First-principles data

| formula | space group | method | remark | result | observed |
|---|---|---|---|---|---|
| double perovskite Sr2InSbO6 | - | r2SCAN | - | high-frequency relative permittivity 3.94; ionic dielectric constant 11.4; refractive index (RI) 1.99; n_max − n_min 0.008; normal-incidence reflectivity from ε∞ 0.109; αe 15.8 Å³ per formula unit | - |
| Sr2ZnMoO6 | Fm-3m | r2SCAN | has imaginary modes | high-frequency relative permittivity 4.78; refractive index (RI) 2.19; n_max − n_min 0.000; normal-incidence reflectivity from ε∞ 0.139; αe 16.6 Å³ per formula unit; maximum polar-mode LO frequency ωLO 773 1/cm | - |
| NdFeO3 | Pnma | r²SCAN+U and HSE06 | - | high-frequency relative permittivity 5.13; ionic dielectric constant 19.4; refractive index (RI) 2.27; n_max − n_min 0.027; normal-incidence reflectivity from ε∞ 0.150; αe 8.26 Å³ per formula unit | electronic permittivity 5.36 (orthorhombic perovskite, single crystal, along a, 300 K, IR reflectivity above phonon frequencies), size of the birefringence 0.08 (single crystal, at 0-2.0 THz, between a and c axes, negligible temperature dependence, THz time-domain spectroscopy) |
| rhombohedral LiLa2FeO6 | R-3, rhombohedral | r²SCAN+U and HSE06 | - | high-frequency relative permittivity 5.64; ionic dielectric constant 22.1; refractive index (RI) 2.37; n_max − n_min 0.014; normal-incidence reflectivity from ε∞ 0.166; αe 16.3 Å³ per formula unit | - |